{"formula": "LaGa3", "sg": "Pm-3m", "xc": "LDA+U", "V/N [Å^3/atom]": 20.6}
{"formula": "YScSi2O7", "sg": "C2", "case": "-1.5% biaxial strain in the (001) plane", "xc": "GGA-PBE", "m_e* [m_0]": 2.04}
{"formula": "ordered LiTa0.5Nb0.5O3", "sg": "R-3", "case": "at 7.5 GPa", "xc": "GGA-PBE", "remark": "doubtful", "orientationally averaged effective hole mass (harmonic average) [m_0]": 1.711}
{"formula": "ordered PbZr0.5Hf0.5O3", "sg": "P4mm", "xc": "HSE06@PBE", "calculated band-gap energy [eV]": 3.22}
{"formula": "Mg2ZnO3", "sg": "P-3m1", "case": "+0.8% uniaxial strain along [0001]", "xc": "r²SCAN", "orientationally averaged effective hole mass (harmonic average) [m_0]": 1.105, "strain energy [meV atom⁻¹]": 0.587, "applied uniaxial stress (σ > 0 for tension) [GPa]": 2.516}
{"formula": "ZrNb3Si4", "sg": "Pm", "xc": "GGA-PBE", "remark": "doubtful: it includes the strain energy of another functional's geometry", "E_f [eV/atom]": -0.64}
{"formula": "ordered Cd0.2Zn0.8Te", "sg": "I-4m2", "case": "+0.5% biaxial strain in the (001) plane", "xc": "GGA-PBE", "V/N [Å^3/atom]": 30.9}
{"formula": "Mg2SnZnO4", "sg": "I4mm", "case": "at 2 GPa", "xc": "GGA-PBE", "calculated band-gap energy [eV]": 1.73}
{"formula": "lanthanum lutetium oxide", "sg": "P3m1", "xc": "HSE06@PBE", "remark": "doubtful: the k-points may have missed a band edge, or a crossing of bands", "calculated lowest direct band-gap energy E_dir [eV]": 6.416, "observed": "LaLuO3 (perovskite, Pnma): optical gap 5.6 eV"}
{"formula": "cristobalite-type boron arsenate", "sg": "I-4", "case": "+1% biaxial strain in the (110) plane", "xc": "GGA-PBEsol", "strain energy [meV atom⁻¹]": 0.618, "mean in-plane normal stress in the tension-positive convention [GPa]": 1.201}
{"formula": "Li2CdSiSe4", "sg": "I-4", "xc": "PBE+D4", "m_e* [m_0]": 0.26}
{"formula": "Ti4C3N", "sg": "R-3m", "case": "-1.2% biaxial strain in the (0001) plane", "xc": "CHGNet 0.3.0 (machine-learned potential)", "V/N [Å^3/atom]": 9.9}
{"formula": "InScSTe2", "case": "sheet", "xc": "GGA-PBE", "remark": "doubtful", "ionization energy [eV]": 4.90}
{"formula": "PtCoGeSi", "sg": "P2_1/m", "xc": "PET-OMat-S (machine-learned potential)", "VRH shear modulus G [GPa]": 67.78, "VRH-averaged elastic modulus E [GPa]": 178.6}
{"formula": "ZB gallium arsenide", "case": "-3% uniaxial strain along [001], other dimensions held", "xc": "GGA-PBE", "remark": "doubtful: the gap is so narrow that the bands may be inverted", "orientationally averaged effective hole mass (harmonic average) [m_0]": 0.044, "observed": "unstrained GaAs (F-43m): hole mass 0.45 m_e (300 K)"}
{"formula": "palladium(II) selenide", "sg": "P4_2/m", "xc": "GGA-PBEsol", "V/N [Å^3/atom]": 19.5, "observed": "PdSe (P42/mbc): volume 19.50 Å³/atom (153 K, diffraction)"}
{"formula": "Cr3AgN", "sg": "P-4m2", "xc": "GGA-PBEsol", "V/N [Å^3/atom]": 11.8}
{"formula": "antifluorite potassium telluride", "xc": "PET-OMat-S (machine-learned potential)", "bulk modulus K [GPa]": 13}
{"formula": "ordered In0.625Al0.375P0.5As0.5", "sg": "Cm", "xc": "SevenNet-l3i5+D3(BJ) (machine-learned potential)", "VRH shear modulus G [GPa]": 30.02, "VRH-averaged elastic modulus E [GPa]": 77.51, "Hill-averaged Poisson ratio": 0.291, "empirical-model Hv [GPa]": 4.533, "isotropic aggregate V_P [km/s]": 4.745, "transverse sound velocity v_t of the polycrystalline aggregate [km/s]": 2.576}
{"formula": "ZnSe", "sg": "P4/nmm", "xc": "PBEsol+D3(BJ)-ATM", "remark": "without LO-TO splitting", "maximum zone-center phonon frequency (no LO-TO splitting) [cm⁻¹]": 246, "observed": "ZnSe (zinc blende, F-43m): highest zone-centre phonon 205 cm⁻¹ (powder, 300 K, Raman scattering)"}
{"formula": "CuScSiO4", "sg": "I2_12_12_1", "case": "at 3 GPa", "xc": "rSCAN", "orientationally averaged effective hole mass (harmonic average) [m_0]": 3.363}
{"formula": "ordered W0.5Mo0.5Te2", "case": "nanosheet, +1.6% biaxial strain in its plane", "xc": "HSE06@PBE", "calculated lowest direct band-gap energy E_dir [eV]": 1.532}
{"formula": "Fe2Ni", "sg": "Cmme", "xc": "EAM (force field)", "V/N [Å^3/atom]": 11.6}
{"formula": "open-framework silicon (Si24)", "case": "-1.2% uniaxial strain along [010]", "xc": "SCC-DFTB (tight binding)", "orientationally averaged effective hole mass (harmonic average) [m_0]": 0.385, "strain energy [meV atom⁻¹]": 1.801, "applied uniaxial stress (σ > 0 for tension) [GPa]": -2.187, "observed": "unstrained Si (Fd-3m): hole mass 0.537 m_e"}